crystal; space group; system; theory; remark; result; experimental value
LuSbAs; C2; -1.5% uniaxial strain along [010]; PBEsol; -; "cell parameter a 5.788 Å; unit-cell parameter b 5.552 Å; lattice parameter c 17.06 Å; density 9.004 g/cm³; average nearest-neighbour interatomic distance 2.766 Å; shortest center-to-vertex distance in the As coordination polyhedron 2.647 Å"; -
MgSn2GeO4; Cm; -; HSE06@PBE; -; calculated Eg (direct) 3.047 eV; -
WMoS2Se2; P3m1; -; GW (G₀W₀@PBEsol); -; calculated electronic band gap 0.68 eV; WMoS2Se2 (alloy, P63/mmc): optical gap 1.74 eV (nanostructure, UV-Vis absorbance)
VMoCl4; P2/m; -; WC; doubtful; net spin moment 0.27 μ_B/atom; -
ZrSi5N8; Pm; -; PBEsol; -; average electron effective mass 1.09 m_e; -
MgGeTi2O6; R3; (11-20) biaxial strain, ε∥ = +3%, ε⊥ = 0; PBEsol; -; calculated Eg (direct) 2.153 eV; -
ordered SnS1.25Se0.75; P3m1; -; MACE-MPA-0+D3(BJ) (machine-learned potential); -; "Hill shear modulus 21.25 GPa; Young's modulus E in the Hill approximation 53.26 GPa; elastic stiffness coefficient c11 115.8 GPa; elastic stiffness coefficient c12 37.73 GPa; elastic stiffness coefficient c13 9.34 GPa; elastic stiffness coefficient c33 38.08 GPa"; -
Rb4Si2GeCS2; Cm; +0.8% uniaxial strain along [100]; PBEsol+D3(BJ); doubtful; hole effective mass (harmonic mean over directions) 1.620 m_e; -
SrAl4; I4/mmm; (110) plane strained biaxially by -1.5%; PBEsol; -; calculated electronic band gap 0.00 eV; -
FePtNi6; P4/mmm; (001) biaxial strain, ε∥ = +4.5%, ε⊥ = 0; PBEsol; -; net spin moment 0.88 μ_B/atom; -
SrMnBi2; I-4m2; +2.25% [110] uniaxial strain, lateral dimensions fixed; B3LYP; doubtful: the step to a band edge, which was taken from another method's bands, may not hold here; calculated Eg (direct) 1.041 eV; -
GeSi2N4; Pm; (100) plane strained biaxially by -0.8%; PBE+D3(BJ); -; average electron effective mass 0.47 m_e; -
ordered Si0.5Ge0.25Sn0.25; P3m1; -0.8% uniaxial deformation along [11-20]; PBEsol; -; "near-Fermi-level density of states (DOS, window half-width ≈ 0.2 eV) 0.070 states/eV per atom; E_strained − E_unstrained 0.538 meV/atom; uniaxial stress (tension positive) -0.860 GPa"; -
Co2Ni2GeSi3; Pm; -; MACE-MPA-0 (machine-learned potential); -; frequency of the lowest Γ-point optical mode (negative values denote imaginary frequencies) 143.2 cm-1; -
ordered InP0.75As0.25; P-4m2; -; GFN1-xTB (tight binding); -; volume 26.9 Å³/atom; -
AuHgPb8; C222; -3% biaxial strain in the (010) plane; PBE; -; average in-plane stress (tensile positive) -1.483 GPa; -
FeCo6Pt7; P4/mmm; -; PBE; -; net spin moment 1.23 μ_B/atom; -
niobium arsenide (NbAs); I4_1md; -; r²SCAN; -; volume 17.6 Å³/atom; volume 17.39 Å³/atom (diffraction)
Ge4Si3C; Cm; -; r²SCAN; -; volume 18.7 Å³/atom; -
In3ScO6; R3; -; MACE-MPA-0+D3(BJ) (machine-learned potential); -; "Hill shear modulus 66.20 GPa; Young's modulus E in the Hill approximation 174.9 GPa; elastic stiffness coefficient c11 274.3 GPa; elastic stiffness coefficient c12 141.7 GPa; elastic stiffness coefficient c13 110.0 GPa; elastic stiffness coefficient c33 214.8 GPa"; -
CdSbS2Br; C2/m; +3% uniaxial deformation along [100]; HSE06@PBE; -; calculated electronic band gap 2.31 eV; -
As2STe2; -; 2D slab; r²SCAN; doubtful; EA 5.29 eV; -
AgAuF4; I4/mcm; -1% biaxial strain in the (001) plane; r²SCAN; -; strain perpendicular to the (001) plane 1.144 %; -
ordered Sc0.5Al0.5N; P3m1; -; PBE; -; static k value 11.9; -
CdSn3O4; Pm-3m; -; revPBE; without LO-TO splitting; highest Γ-point phonon frequency 168 cm-1; -
PbSb2O6; P-31m; +1.6% biaxial strain in the (10-10) plane; rev-vdW-DF2; -; "hole effective mass (harmonic mean over directions) 0.709 m_e; E_strained − E_unstrained 3.496 meV/atom; average in-plane stress (tensile positive) 2.212 GPa"; -
luzonite Ga3AlAs4; P-43m; +2.4% biaxial strain in the (001) plane; RPBE+D4; -; "hole effective mass (harmonic mean over directions) 0.121 m_e; E_strained − E_unstrained 8.283 meV/atom; average in-plane stress (tensile positive) 2.413 GPa"; -
Cs5RbBr6; P-3m1; -; SevenNet-0 (machine-learned potential); -; elastic stiffness coefficient c44 6.86 GPa; -
CsRbClI; P4mm; (001) biaxial strain, ε∥ = -3.6%, ε⊥ = 0; PBEsol; -; average electron effective mass 0.37 m_e; -
ordered Hf0.8Zr0.2N; Immm; (001) plane strained biaxially by +1%; r²SCAN; -; "cell parameter a 3.231 Å; unit-cell parameter b 4.572 Å; lattice parameter c 15.90 Å; density 12.37 g/cm³; average nearest-neighbour interatomic distance 2.250 Å; shortest center-to-vertex distance in the Hf coordination polyhedron 2.225 Å"; -
Ti3Se2O4; C2; (001) plane strained biaxially by -1.5%; PBE; -; "cell parameter a 5.827 Å; unit-cell parameter b 11.23 Å; lattice parameter c 6.867 Å; density 2.708 g/cm³; average nearest-neighbour interatomic distance 1.941 Å; shortest center-to-vertex distance in the Se coordination polyhedron 2.410 Å"; -
Cd2AsCl; P3m1; -; PBEsol; -; formation energy from the elements -0.33 eV per atom; -